Computed values

PW91 gives hexagonal yttrium scandate (space group P63/mmc, hexagonal) (remark: doubtful) a hole mass (harmonic mean over directions) of 1.394 m_e.
GGA-PBEsol gives orthorhombic lead bismuth tantalum oxide (Pb2BiTaO6) (space group Amm2, orthorhombic) a hole mass (harmonic mean over directions) of 0.597 m_e.
DFT-LDA predicts that monoclinic ordered GeS0.25Se0.25Te0.5 (space group Pm, monoclinic) has a hole mass (harmonic mean over directions) of 0.229 m_e.
rev-vdW-DF2 gives hexagonal tungsten disulphide (space group P63/mmc, hexagonal) a hole mass (harmonic mean over directions) of 0.667 m_e. Experiment gives WS2 (single layer, P63/mmc) a hole mass of 0.4 m_e (monolayer, film, 110 K, ARPES).
DFT-LDA gives Mo2SSe3 (space group P3m1) a hole mass (harmonic mean over directions) of 0.934 m_e.
GGA-PBE gives tetragonal ordered Ba0.5Sr0.5ZrO3 (space group P4/mmm, tetragonal) (remark: doubtful) a hole mass (harmonic mean over directions) of 1.195 m_e.
GGA-PBEsol gives orthorhombic Y2TlInO2Se2 (space group Pmm2, orthorhombic) ((1,1) superlattice) (remark: doubtful: the gap is so narrow that the bands may be inverted) a hole mass (harmonic mean over directions) of 1.089 m_e.
GGA-PBEsol predicts that trigonal ordered Cd0.5Zn0.5Se0.5Te0.5 (space group P3m1, trigonal) has a hole mass (harmonic mean over directions) of 0.186 m_e.
GGA-PBEsol predicts that Sn2S3Te (space group C2) (remark: doubtful) has a hole mass (harmonic mean over directions) of 0.478 m_e.
SCAN gives tetragonal ordered CdS0.5Te0.25Se0.25 (space group P-4m2, tetragonal) ((1,1) superlattice) (remark: doubtful) a hole mass (harmonic mean over directions) of 0.260 m_e.
GGA-PBE predicts that monoclinic ordered HfSn0.5Si0.5O4 (space group Pc, monoclinic) ((2,2) superlattice) has a hole mass (harmonic mean over directions) of 2.082 m_e.
GGA-PBEsol predicts that tetragonal sodium lanthanum tin oxide (NaLaSn2O6) (space group P4/mmm, tetragonal) (remark: doubtful) has a hole mass (harmonic mean over directions) of 1.991 m_e.
revPBE gives InGaAlAs3 (space group Pc) (2 + 2 superlattice) a hole mass (harmonic mean over directions) of 0.108 m_e.
r²SCAN+rVV10 gives monoclinic ordered Sn0.25Ge0.75S0.5Te0.5 (space group Pm, monoclinic) a hole mass (harmonic mean over directions) of 0.779 m_e.
BLYP+D3 gives orthorhombic ordered Mg0.5Zn0.5Se (space group Pca21, orthorhombic) ((2,2) superlattice) a hole mass (harmonic mean over directions) of 0.421 m_e.
DFT-LDA gives monoclinic ordered In0.5Al0.5As0.25P0.5Sb0.25 (space group Pm, monoclinic) a hole mass (harmonic mean over directions) of 0.135 m_e.